Computed values

formula & space group & system & method & remark & result & experiment \\
\hline
HfO₂ & - & (100)-cut slab, about 10 Å thick, with S for the outermost O & DFT-PBE & - & VBM depth below vacuum 6.59 eV & - \\
Ta₂Nb₂C₃ & R3m, rhombohedral & (112̄0) surface plane, 4.7 Å film & DFT-PBEsol & - & surface energy σ 3.50 J/m² & - \\
In₂CS & R3m, rhombohedral & Ti_In (4-fold site), 1 in 14 & DFT-PBEsol & - & largest atomic spin magnetic moment 0.675 μB & - \\
In & - & (110) film, about 15 Å thick, with Sb for the outermost In & DFT-PBEsol & - & average DOS within approximately ±0.2 eV of the Fermi level 0.576 states/eV per atom & - \\
Al₂CTe & R3m, rhombohedral & - & SevenNet-0 (machine-learned potential) & - & average volume per atom 19.3 Å³ per atom & - \\
Mg4Ti2SiGeO12 & R3 & - & rigid-ion Morse (force field) & - & Hill-averaged shear modulus GH 81.85 GPa; aggregate Young's modulus Y (VRH) 212.8 GPa; elastic stiffness c11 346.9 GPa; elastic stiffness c12 144.2 GPa; elastic stiffness c13 83.99 GPa; elastic stiffness c33 293.0 GPa & - \\
Mg₂ZnO₃ & P3̄m1, trigonal & (101̄0) surface plane, 10.3 Å film & DFT (LDA) & - & electron affinity 4.16 eV & - \\
Al₂PSb & Pm, monoclinic & - & HSEsol & - & theoretical bandgap energy 1.25 eV & - \\
InGaAs₂ & P3m1, trigonal & Se_As (next to 1 Ga and 3 In), 1 in 18 & DFT (LDA) & - & theoretical gap between the highest occupied and lowest unoccupied levels 0.000 eV & - \\
MgI2 & - & neutral I vacancy in a sheet, 36-atom cell & DFT-PBEsol & - & theoretical largest Eg near the Fermi energy 2.267 eV; theoretical gap between the highest occupied and lowest unoccupied levels 0.749 eV & - \\
PtPdGe₂ & Pmc2₁, orthorhombic & (010) surface plane, 18.4 Å film & BLYP & - & theoretical bandgap energy 0.00 eV & - \\
CoGe & Pm3̄m, cubic & (110) surface plane, 12.2 Å film & AM05 & - & work function 4.46 eV & - \\
NaAu2 & Fd-3m & Hf substituting for Na, 1 in 8 & DFT-PBEsol & - & average DOS within approximately ±0.4 eV of the Fermi level 0.361 states/eV per atom & - \\
RhCo & P6̄m2, hexagonal & Ni_Co, 1 in 18 & DFT-r2SCAN & doubtful: it includes the strain energy of another functional's geometry & ΔE_sub -0.05 eV & - \\
FeSi-type MnSi & - & - & PET-OMat-S (machine-learned potential) & - & average volume per atom 11.6 Å³ per atom & volume 11.82 Å³/atom (diffraction) \\
Si₃Ge₂Sn & P3m1, trigonal & (112̄0) surface plane, 4.0 Å film, hydrogen-capped & DFT-PBEsol & - & surface energy γ relative to the bulk crystal and gas-phase H₂ 0.218 J/m² & - \\
GaAl₂AsSb₂ & Cm, monoclinic & v_Sb (q = 0), 30-atom cell & DFT-PBEsol & - & theoretical gap between the highest occupied and lowest unoccupied levels 0.000 eV & - \\
Ti₂CN & P4/mmm, tetragonal & - & DFT-PBE & - & unit cell dimension a 3.031 Å; lattice parameter c 4.288 Å; density 5.132 g/cm^3; nearest-neighbor distance averaged over all atoms 2.143 Å; shortest interatomic contact 2.143 Å & - \\
MoSeTe & P-6m2 & As substituting for Se, 1 in 8 & MACE-MPA-0+D3(BJ) (machine-learned potential) & - & ΔE_sub 1.28 eV & - \\
M-YTaO₄ & C2/c, monoclinic & (010) surface plane, 16.6 Å film & SevenNet-l3i5+D3(BJ) (machine-learned potential) & - & surface energy σ 1.56 J/m² & - \\
In₅P₃Sb₂ & R3m, rhombohedral & - & PET-OMat-S (machine-learned potential) & - & bulk modulus K 45 GPa & - \\
SnSiO4 & P-421m & (100) surface, 4.5 Å film & DFT-PBEsol & - & nearest-neighbor distance averaged over all atoms 1.695 Å; slab thickness d between the centres of the outermost atoms 4.030 Å; shortest interatomic contact 1.634 Å & - \\
IrCoAl2 & Fm-3m & (110) surface, 8.3 Å film & DFT-PBE & - & work function 4.92 eV & - \\
C & Fmmm & sheet, 2 layers & rVV10 & - & work function 4.33 eV & C (bilayer graphene on H-terminated SiC, P63/mmc): work function 4.92 eV (few layers, 2 layers, frequency-modulated Kelvin probe force microscopy) \\